Simulation summary

SevenNet-l3i5 (machine-learned potential) predicts that the Zr-Pt-In-Ga compound Zr4PtIn2Ga [I4/mmm] (remark: doubtful: it relaxed to a cell whose proportions differ from the given one's by over 8%) has a mean atomic volume of 20.5 Å3/atom.

mBEEF predicts that Pt2Pd3Zn2 [C2/m] (remark: doubtful: it includes the strain energy of another functional's geometry) has an E_f of -0.35 eV atom⁻¹.

r2SCAN predicts that Rh incorporated on the Nb sublattice in niobium monoxide [Pm-3m] (1 in 12) has a D(E) averaged from about 0.4 eV below to about 0.4 eV above E_F of 0.369 states/eV per atom, a spin polarization ratio near the Fermi energy of 2.08 %, a total magnetization of the cell of 1.138 μB and a maximum site-projected spin moment of 0.923 μB.

Experimentally, Cu2CdGeS4 (Pmn21) has a band gap of 2.05 eV (orthorhombic wurtzite-like, quoted from earlier experiment). GLLB-SC gives wurtzite-stannite Cu2CdGeS4 [Pmn21] a theoretical widest band gap in the vicinity of the Fermi level of 1.700 eV and a theoretical occupied-unoccupied gap of 1.700 eV.